First-principles data

With PBE, we obtain for SiGe (R-3m) a computed smallest direct gap of 0.385 eV. Calculations on HfWO₅ (C2, monoclinic) (under biaxial strain of +3.6% in the (100) plane, other dimensions fixed) with SCAN (remark: doubtful) yield a hole mass (harmonic mean over directions) of 3.064 m_e. Calculations on beta-indium monoselenide with PBEsol+D3(BJ) (remark: without LO-TO splitting) yield a highest zone-center phonon frequency of 237 cm-1. As measured, it has a highest zone-centre phonon of 227 cm⁻¹ (micro-Raman at room temperature). With PBE, we obtain for rock-salt germanium monosulfide (Fm-3m, cubic) (under 15 GPa pressure) a volume of 16.9 Å³/atom. When GeS (Pnma) at ambient pressure is measured, the volume is 20.48 Å³/atom (diffraction).